First-principles data

Calculations on CoAl4 [#87] (uniaxially strained by +0.8% along [001]) with DFT (PBEsol) yield an a-axis length of 6.055 angstrom, a lattice constant c of 3.801 angstrom, a ρ_calc of 3.977 g/cc, a mean nearest-neighbour (NN) spacing of 2.645 angstrom, a distance from aluminum to the closest atom in its first coordination shell of 2.635 angstrom and a maximum distance from Al to its first-shell neighbors of 2.792 angstrom. With AM05, we obtain for WFe2Al [#225] (using the NbFe2Al cell parameters) a N(E) within ~0.2 eV of EF of 0.860 states/eV per atom, a mean Fermi velocity ⟨vF⟩ of 1.783 10⁵ m/s, a spin polarization around the Fermi energy of 86.64 % and a largest local spin magnetic moment μ_spin of 0.530 μ_B. Calculations on Pb3HfNb2O9 [#65] (uniaxially strained by +3% along [010]) with SevenNet-0 (machine-learned potential) yield an energy relative to the unstrained structure of 4.788 meV atom⁻¹ and a uniaxial stress σ (positive in tension) of 3.706 GPa. Calculations on α-beryllium chloride (uniaxially strained by +1.5% along [001]) with r2SCAN+D3(BJ) yield an average volume per atom of 21.8 Å³/atom. Experiment gives unstrained BeCl2 (Ibam) a volume of 22.58 Å³/atom (diffraction). Calculations on ordered Sc0.5Al0.5N [#166] (uniaxially strained by +1% along [11-20]) with DFT (PBEsol) yield an average volume per atom of 9.8 Å³/atom. Calculations on an atomically thin sheet of zirconium nitride bromide (under an in-plane biaxial strain of +2%) with r2SCAN+rVV10 yield an electron affinity χ of 4.71 eV. With vdW-DF-C09, we obtain for MgAg2La [#225] (remark: without LO-TO splitting) a highest Γ-point phonon frequency of 191 cm-1. With optB88-vdW, we obtain for Sc2TlP3 [#187] an average volume per atom of 21.1 Å³/atom. With DFT (PBE), we obtain for GeC7 [#215] (biaxially strained by +0.5% in the (001) plane) an effective mass of electrons of 0.43 m_0. Calculations on ordered MgS0.5Te0.5 [#156] with PBE0@PBE yield a computed VBM–CBM gap of 3.04 eV. With DFT (r2SCAN), we obtain for palladium(II) selenide [#216] an average volume per atom of 22.5 Å³/atom. Measurements on PdSe (P42/mbc) find a volume of 19.50 Å³/atom (153 K, diffraction). With r2SCAN+SOC, we obtain for rock-salt YSe [Fm-3m] an average volume per atom of 23.9 Å³/atom. When it is measured, the volume is 23.19 Å³/atom (diffraction). Calculations on Sc5InN6 [#12] with MACE-MPA-0 (machine-learned potential) yield an average volume per atom of 11.7 Å³/atom. Calculations on ordered Hg0.5Zn0.5S [#3] (uniaxially strained by +1.2% along [001]) with DFT (PBE) yield a computed smallest valence-to-conduction band gap at the same k-point of 0.740 eV. Calculations on In3AlO6 [R3] with HSEsol yield a computed VBM–CBM gap of 3.02 eV. With PBE0, we obtain for NaMgAs [#129] ((001)-plane biaxial strain: -2.25%, cell clamped out of plane) a computed smallest valence-to-conduction band gap at the same k-point of 2.608 eV. Calculations on SiC [P63/mmc] (at 2 GPa) with r2SCAN+rVV10 yield an average volume per atom of 13.9 Å³/atom. As measured, SiC (R3m) at ambient pressure has a volume of 10.36 Å³/atom (diffraction). Calculations on antiferroelectric orthorhombic lead hafnate (uniaxially strained by +0.5% along [010]) with DFT (PBE) yield a maximum distance from Hf to its first-shell neighbors of 2.179 angstrom and a mean transverse normal strain of -0.150 %. With EAM (force field), we obtain for B11 ZrAg (biaxially strained by -0.5% in the (100) plane) a lowest Γ-point phonon frequency excluding acoustic modes (imaginary reported as negative) of 116.0 cm-1. With DFT (PBE), we obtain for Nb2Se5 [#139] an average volume per atom of 40.1 Å³/atom. Calculations on CoPt2Ni [Cmmm] (+2% biaxial strain in the (010) plane) with DFT (LDA) yield a computed VBM–CBM gap of 0.00 eV. Calculations on YAl2Si2 [#164] with DFT (PBEsol) yield a N(E) within ~0.2 eV of EF of 0.323 states/eV per atom, a direction-averaged Drude plasma frequency of 4.680 eV, an in-plane Drude plasma frequency of 5.602 eV, a c-axis Drude plasma frequency of 1.718 eV, a direction-averaged ρλ of 17.21 10⁻¹⁶ Ω m² and a ρλ perpendicular to the c-axis of 12.22 10⁻¹⁶ Ω m². With DFT (PBE), we obtain for LaMoGe3 [#194] (remark: without LO-TO splitting) a highest Γ-point phonon frequency of 266 cm-1. Calculations on HfZrTiN3 [#156] with DFT (LDA) yield an average volume per atom of 10.6 Å³/atom.